Crystal  Space group  Case  Method  Result  measured
AgGaTe2  R3m  -  r²SCAN+SOC  electronic density of states near the Fermi level (within about 0.2 eV) 0.189 states/eV per atom; average Fermi velocity 2.955 10⁵ m/s  -
MnFeAl2 (100)  I-4m2  3.6-Å-thick slab  r²SCAN  total magnetic moment per atom 1.25 μB per atom  -
cubic GeTe  Fm-3m  -  rev-vdW-DF2  ν_VRH 0.164  GeTe (R3m): Poisson's ratio = 0.27 (resonant ultrasound spectroscopy at room temperature)
ordered Ga0.25Al0.75P0.5Sb0.5  Cm  Te_Sb defect (site 2 of 2), 1 out of 12  PET-MAD-S 1.6 (machine-learned potential)  energy of substitution -0.44 eV  -